Simulation summary

formula  symmetry  system  theory  calculated band gap [eV]  experimental value
CdI2-type HfS2  -  -1% equibiaxial strain in (0001)  PBE+D3(BJ)  0.80  HfS2 (P-3m1): band gap = 1.96 eV (n-type)
Hg2STe  P-4m2  +1% uniaxial strain along [001]  DFT (LDA)  0.00  -
rutile HfO2  P4_2/mnm  -  LDA (VWN)  3.90  HfO2 (monoclinic, P21/c): band gap = 5.7 eV
monoclinic ZrO2  P21/c  -  HSE06@PBE  5.60  band gap = 5.5 eV
In2MoO6  P-31m  -  HSE06@PBE  3.69  -
HfSn3S8  R-3m  fixed TiSn3S8 cell  DFT-PBE  0.69  -
RuMoCN  P3m1  -  DFT-r2SCAN  0.00  -
rock-salt YN  Fm-3m  +1.6% biaxial strain in the (001) plane  DFT-r2SCAN  0.52  unstrained YN (Fm-3m): band gap = 1.5 eV
Hf2V  P-3m1  -  PW91  0.00  -
Li2TaNbO6  C2  -  DFT-PBEsol  3.76  -
TlNaH2O2  Pm  -  PBE+D3(BJ)  1.99  -
rock-salt AgCl  -  fixed NaCl cell  GW (G0W0 from LDA)  2.49  unstrained AgCl (Fm-3m): band gap = 3.25 eV
ScAlO3  Cc  -  WC  4.27  -
In2PAs  Pmn2_1  -  PBE0  1.61  -
anatase (TiO2)  -  +2% [001] uniaxial strain, lateral dimensions fixed  GFN1-xTB (tight binding)  1.73  unstrained TiO2 (I41/amd): optical gap = 3.2 eV (the edge, not the first allowed direct transition, at room temperature, by optical absorption)
SnSiO4  P2_1/c  uniaxial [100] strain of +1%  TPSS  2.10  -
Li2Fe3TeO8  P6_3mc  +4.5% equibiaxial strain in (0001)  PBE+D2  0.00  -
HfC  P6_3mc  -  PBE0@PBE  1.86  -
YCd2  P6/mmm  (11-20) plane strained biaxially by +4.5%, remaining dimensions unchanged  DFT-PBE  0.00  -
In3P2As  I-4m2  +0.8% equibiaxial strain in (100)  DFT (LDA)  0.00  -
Ru2Br3I3  Amm2  (100) plane strained biaxially by +1.6%, remaining dimensions unchanged  DFT-PBE  0.00  -
In3PSb2  I-4m2  +0.5% biaxial strain in the (001) plane  B3LYP  0.33  -
LuBi2FeO6  R3  -  PBE0  4.00  -
MgZn4S5  R3m  uniaxial [11-20] strain of -2.4%  DFT-PBEsol  2.11  -